First-principles data

Crystal	Space group	System	Functional	Remark	Result	lab value
Rh2Th	P6_3/mmc	-	DFT (r2SCAN)	-	lattice constant a 4.704 Å; lattice constant c 5.927 Å; density 12.80 g/cm³; mean distance to the nearest neighbour 2.798 Å; shortest distance between two atoms 2.716 Å	a = 4.629, c = 5.849 Å (diffraction)
ZnSiN2 (zinc silicon nitride)	P3m1	(11-20)-oriented surface, 9.1 Å film	DFT (PBEsol)	-	ionization energy 5.18 eV	-
WGeSi	Cmcm	-	r2SCAN+rVV10	-	density of states within about 0.2 eV of the Fermi level 0.115 states/eV per atom	-
alpha-germanium monoselenide	-	2D form, 4 layers	HSE06@PBE	-	calculated band gap 1.49 eV	GeSe (Pnma): band gap 1.26 eV (nanostructure, 4 layers, diffuse reflectance)
beta-tin(IV) nitride	P6_3/m	(0001)-oriented surface, 3.5 Å film	DFT (PBE)	-	ionization energy 6.06 eV	Sn3N4 (Fd-3m): ionisation energy 5.9 eV (film)
Td-tungsten telluride	-	2D form, 2 layers	DFT-LDA	doubtful: the result may have an error that comes from the set-up or the analysis	work function 4.65 eV	WTe2 (Pmn21): work function 4.9 eV ((001) face, laser ARPES)
ZnSiO3 (zinc metasilicate)	R32	neutral vacancy on the Zn sublattice, 40-atom cell	DFT (PBEsol)	doubtful: the moment doesn't fit the electron count, so bands are partly filled on this k-mesh	net spin moment of the cell 1.802 μB; largest spin moment on one atom 0.172 μB	-
cubic cesium lead trichloride	-	-	WC	-	calculated band gap 1.95 eV	-
Mg2ZnO3	C2/m	(010) surface, 13.6 Å film	HSE06@PBE	-	calculated band gap 3.22 eV	-
Bi2Ca	Cmcm	-	SevenNet-0 (machine-learned potential)	-	energy of formation -0.56 eV/atom	-
CuAu-ordered GaInP2	-	-	HSE06@PBE	-	calculated band gap 1.73 eV	Ga0.5In0.5P (alloy, F-43m): band gap 1.9 eV (298 K, direct, random alloy (disordered Ga/In))
InPd2Sr2	P-1	Sn dopant on an In site, 1 in 6	DFT (r2SCAN)	-	density of states within about 0.4 eV of the Fermi level 0.431 states/eV per atom	-